Simulation summary

We ran LAK on MnWO4 [#13] and found that its C33 is 267 GPa, its C44 is 59.9 GPa and its C66 is 29.1 GPa.

We ran AM05 on spinel ZnSc2S4 and found that its unit-cell parameter a is 10.417 angstrom. Experimentally, ZnSc2S4 (Fd-3m) has a = 10.491 Å (powder XRD).

When HgSO4 [Pmn21] is calculated with HSE06, the formation energy per atom is -1.08 eV/atom. Experiment gives it a formation enthalpy of -707.5 kJ/mol (298 K).

We ran r²SCAN on Rh2Si [#62] and found that its cohesive energy is 5.91 eV/atom.

We ran PBEsol on LiBa4Ga5Se12 [#114] and found that its average volume per atom is 27.1 Å³/atom. When it is measured, the volume is 27.35 Å³/atom (93 K, diffraction).

We ran HSE06, corrected for spin-orbit coupling on Pr2Te4O11 [#15] (remark: 4f levels left out) and found that its calculated smallest direct band-gap energy Eg,dir is 4.90 eV.

When CdI2-type CoBr2 is calculated with BLYP (remark: it relaxed far from the starting structure), the average volume per atom is 46.2 Å³/atom.

We ran r²SCAN+rVV10 on CsSmCdSe3 [Cmcm] and found that its unit-cell parameter a is 4.306 angstrom, its cell length b is 15.795 angstrom and its unit-cell parameter c is 11.225 angstrom. Experiment gives it a = 4.3, b = 15.779, c = 11.201 Å (153 K, diffraction, on the paper's own axes).

When sulvanite Cu3NbSe4 [#215] is calculated with r²SCAN, the average volume per atom is 22.7 Å³/atom.

We ran vdW-DF3-opt2 on spinel HgCr2Se4 and found that its magnetic moment per atom is 0.86 μB/atom. In the lab, it shows a saturation moment per atom of 0.806 μB (spinel).

We ran AM05 on Rb2CuCl4 [#64] and found that its average volume per atom is 29.1 Å³/atom. Experimentally, Rb2CuCl4 (Cmce) has a volume of 28.70 Å³/atom (diffraction).

When chalcopyrite AgAlSe2 [I-42d] (on the r2SCAN structure) is calculated with G0W0 and the Wannier-Mott model, for the lowest exciton, which may be dark or indirect (remark: with the binding by the Wannier–Mott model), the calculated optical gap is 2.55 eV. When it is measured, the band gap is 2.5 eV.

When CeAl2 [#227] is calculated with MS2, the formation energy per atom is -0.49 eV/atom. In experiments on it, the formation enthalpy is -39 kcal/mol (298 K).

We ran an optimally tuned hybrid with spin-orbit coupling on CsLaP4O12 [#4] (on the r2SCAN structure) and found that its calculated smallest direct band-gap energy Eg,dir is 9.35 eV.

We ran revTPSS on TbN [Fm-3m] and found that its average volume per atom is 14.9 Å³/atom. As measured, it has a volume of 15.01 Å³/atom (diffraction).

We ran r²SCAN+rVV10 on CsCl-type PdIn and found that its vL is 4.24 km/s, its transverse elastic wave velocity is 1.88 km/s and its ΘD is 239 K.

When B2 YMg is calculated with SCAN, the average volume per atom is 27.5 Å³/atom. When it is measured, the volume is 27.20 Å³/atom (diffraction).

When GdAg2 [#139] is calculated with BLYP, the unit-cell parameter a is 3.898 angstrom and the unit-cell parameter c is 9.457 angstrom. Experiment gives GdAg2 (I4/mmm) a = 3.728, c = 9.296 Å (MoSi2 type, X-ray diffraction).

When chalcopyrite AgInTe2 is calculated with BEEF-vdW, the formation energy per atom is -0.28 eV/atom. Experimentally, it has a formation enthalpy of -123 kJ/mol, or -0.3187 eV/atom.

When FeSi2 [#64] is calculated with HSE06+D3, the formation energy per atom is -0.24 eV/atom. Experimentally, FeSi2 (Cmce) has a formation enthalpy of -18.6 kcal/mol (298 K).

We ran RPBE on pyrite-type PtAs2 and found that its unit-cell parameter a is 6.095 angstrom. As measured, it has a = 5.94 Å (sperrylite, pyrite type, X-ray diffraction).

We ran r²SCAN on Mg2Cu [#70] and found that its unit-cell parameter a is 5.221 angstrom, its cell length b is 8.960 angstrom and its unit-cell parameter c is 18.200 angstrom. As measured, it has a = 5.29, c = 18.33 Å (on the paper's own axes).

We ran r²SCAN+D3 on ZnSO4·7H2O [#19] and found that its bulk modulus B is 29 GPa.

When B1 KCl is calculated with optB86b-vdW, the rigidity modulus μ of the isotropic aggregate is 10.5 GPa, the polycrystalline elastic modulus E is 26.7 GPa, the isotropic Poisson's ratio is 0.274, the C11 is 49.2 GPa, the C12 is 4.9 GPa and the C13 is 4.9 GPa. When it is measured, the shear modulus is 9.44 GPa, the Young's modulus is 24 GPa (single crystal, 298 K, forged), the Poisson's ratio is 0.27 (sylvite), the C11 is 40.3 GPa (single crystal, 300 K, adiabatic) and the C12 is 6.9 GPa (295 K).